Task: estimate the PBEsol result for beta-Ta2N (uniaxial strain ∥ [1-100]: +2.4%).
Answer: average volume per atom 13.2 Å^3/atom

Q: What does r2SCAN give for Rb2NaNF6 (Fm-3m)?
A: The average volume per atom is 13.9 Å^3/atom.

Task: estimate the r2SCAN result for VRh (Cmmm) (-3% isotropic strain within the (001) plane).
Answer: average volume per atom 13.0 Å^3/atom
In experiments on unstrained VRh (P4/mmm), the volume is 13.58 Å³/atom (diffraction).

Task: estimate the HSE12s result for Cs2InBiI6 (R3) (on the lattice of Rb2InBiI6).
Answer: calculated lowest direct bandgap 1.044 eV

Task: estimate the HSE06 result for CdSnGePAs (P1).
Answer: ΔH_f -0.05 eV atom⁻¹

Task: estimate the r2SCAN+rVV10 result for SnSi4C3Ge2 (Imm2).
Answer: lattice parameter along the a axis 3.116 Å, lattice constant b 3.226 Å, c-axis lattice parameter 31.79 Å, ρ_calc 4.285 g/cm³ and average nearest-neighbour interatomic distance 2.025 Å

Task: estimate the SOGGA result for La3AuN3 (P4/mmm) (+2.25% axial strain along [100] at fixed cross-section).
Answer: calculated band gap 0.00 eV

Q: What does PBEsol give for In4GaSb5 (I-4)?
A: The average volume per atom is 33.4 Å^3/atom.

Q: What does PBEsol give for Lu2Hf2O7 (C2/m)?
A: The average volume per atom is 15.5 Å^3/atom.

Task: estimate the PBEsol+U result for Ca3NiMnO6 (R-3c) (-3.6% (11-20) biaxial strain, out-of-plane dimension fixed) (remark: not the ground state).
Answer: largest atomic spin magnetic moment 2.971 Bohr magnetons
When unstrained Ca3NiMnO6 (R-3c) is measured, the ordered moment is 2.2 μB (for Mn, neutron powder diffraction).

Q: What does rev-vdW-DF2 give for AsSb5 (Cm) (-2.4% isotropic strain within the (001) plane)?
A: The N(E) within ~0.2 eV of E_F is 0.173 states/eV per atom, the strain energy is 5.039 meV per atom and the ⟨σ_∥⟩ (tension positive) is -0.995 GPa.

Q: What does PET-MAD-S 1.6 (machine-learned potential) give for Sr4N2FCl (R-3m)?
A: The average volume per atom is 21.1 Å^3/atom.

Task: estimate the PET-MAD-S 1.6+D3(BJ) (machine-learned potential) result for HfZr2Se6 (P-31c) (-1% biaxial strain in the (0001) plane).
Answer: average volume per atom 24.9 Å^3/atom

Task: estimate the PBEsol result for TiCo5Al4 (P4/mmm) (uniaxial strain ∥ [110]: +3%).
Answer: ⟨ε_⊥⟩ -0.600 %

Task: estimate the r2SCAN result for Rb2Hg3Sn2S8 (P-1).
Answer: average volume per atom 29.5 Å^3/atom

Q: What does r2SCAN give for Ru5Ni3 (Cmmm) (at the lattice parameters of Co5Ni3)?
A: The N(E) within ~0.2 eV of E_F is 0.984 states/eV per atom.

Q: What does WC give for Ca2AgBiSe4 (P2/m)?
A: The calculated band gap is 0.67 eV.

Task: estimate the r2SCAN result for Co2PtSiGe (Amm2).
Answer: magnetic moment 0.00 μB/atom

Q: What does AM05 give for Ti4ZnSiC2 (P-6m2)?
A: The N(E) within ~0.2 eV of E_F is 0.507 states/eV per atom.

Q: What does rev-vdW-DF2 give for BS (Fmm2) (at the lattice parameters of BSe)?
A: The directionally averaged hole effective mass (harmonic mean) is 1.049 m_0 and the median energy of optical transitions is 6.324 eV.
When unstrained BS (R-3m) is measured, the hole mass is 0.93 m_e (in the basal plane, 295 K, micro-ARPES).

Task: estimate the HSE06+D3 result for CI2Se4 (Pna21) (on the lattice of CBr2Se4).
Answer: calculated band gap 2.20 eV

Q: What does PBEsol give for CdMnSi (P4/nmm) (at the lattice parameters of MgMnSi)?
A: The bulk modulus B_0 is 123 GPa.

Task: estimate the HSE06 result for FrCrTe2 (R-3m).
Answer: G_VRH 20.59 GPa, Hill-averaged Young's modulus 51.04 GPa, stiffness matrix element C11 62.68 GPa, stiffness matrix element C12 14.80 GPa, stiffness matrix element C13 18.70 GPa and stiffness matrix element C33 64.29 GPa

Q: What does AM05+SOC give for Mg2Fe3Ge (R-3m)?
A: The N(E) within ~0.2 eV of E_F is 0.908 states/eV per atom, the largest atomic spin magnetic moment is 1.977 Bohr magnetons and the largest orbital moment magnitude on any atom is 0.058 Bohr magnetons.

Q: What does PBEsol give for PdZnIn4 (P4/mmm)?
A: The average volume per atom is 22.0 Å^3/atom.

Q: What does PBEsol give for Sr2ZnAsPO8 (R3m)?
A: The ΔH_f is -2.15 eV atom⁻¹.

Q: What does PBEsol+DMFT give for IrMn3Ag2 (Pm) (-2% isotropic strain within the (001) plane)?
A: The largest long-lived d-shell local moment in the paramagnetic state is 3.676 Bohr magnetons and the largest instantaneous d-shell magnetic moment is 3.807 Bohr magnetons.

Q: What does PBEsol give for CaCu2Se2 (P-3m1)?
A: The calculated band gap is 0.66 eV.

Task: estimate the r2SCAN result for Sn3PbO8 (Immm) (at the lattice parameters of Mo3PbO8).
Answer: calculated band gap 0.84 eV

Q: What does PBEsol give for Hf3NbC2Si2 (P-3m1) (P-3m1 configuration, 17% heteroatomic pairs)?
A: The ΔH_f is -0.80 eV atom⁻¹.

Task: estimate the mBEEF result for NaRhF6 (R-3) (remark: doubtful: the cells may be in different spin or electronic states, so their differences needn't come from the stated change).
Answer: N(E) within ~0.2 eV of E_F 0.650 states/eV per atom

Task: estimate the r2SCAN result for C3Si7 (Cm).
Answer: N(E) within ~0.2 eV of E_F 0.096 states/eV per atom